According to rev-vdW-DF2, PbInS in R-3m (at 3 gigapascals) has a N(E) within ~0.2 eV of E<sub>F</sub> of 0.527 states/eV per atom.

In experiments on RhAl (Pm-3m) at ambient pressure, the melting point is 2333 K (phase-diagram study by thermal analysis). At the DFT-PBEsol level, B2 rhodium aluminide in Pm-3m (at 2.5 gigapascals) shows a N(E) within ~0.2 eV of E<sub>F</sub> of 0.259 states/eV per atom, an average Fermi velocity of 5.837 10⁵ m/s and a melting point of 2780 K.

According to DFT-PBE, TaVC2 in P4/mmm (on the lattice of TaNbC2) has a N(E) within ~0.2 eV of E<sub>F</sub> of 0.564 states/eV per atom and an average Fermi velocity of 4.769 10⁵ m/s.

At the DFT (r2SCAN) level, AlBe in P-6m2 (at 6 gigapascals) shows a N(E) within ~0.2 eV of E<sub>F</sub> of 0.364 states/eV per atom and an average Fermi velocity of 12.36 10⁵ m/s.

At the DFT-PBE level, Ta<sub>2</sub>VTi<sub>2</sub>C<sub>5</sub> in R-3m (+1.5% (0001) biaxial strain) shows a N(E) within ~0.2 eV of E<sub>F</sub> of 0.373 states/eV per atom, a total energy per atom referenced to zero strain of 8.321 meV atom⁻¹ and an average in-plane stress (tensile positive) of 8.429 GPa.

At the DFT-PBEsol level, a 2D sheet of Nb<sub>2</sub>PdS<sub>6</sub> shows a N(E) within ~0.2 eV of E<sub>F</sub> of 0.174 states/eV per atom.

At the DFT-PBE level, FeB-type TiSi in Pnma (at 10 GPa) shows a N(E) within ~0.2 eV of E<sub>F</sub> of 0.284 states/eV per atom.

According to DFT-PBEsol, niobium dioxide (NbO<sub>2</sub>) in P4<sub>2</sub>/mnm (in the unit cell of TiO<sub>2</sub>) has a N(E) within ~0.2 eV of E<sub>F</sub> of 0.583 states/eV per atom.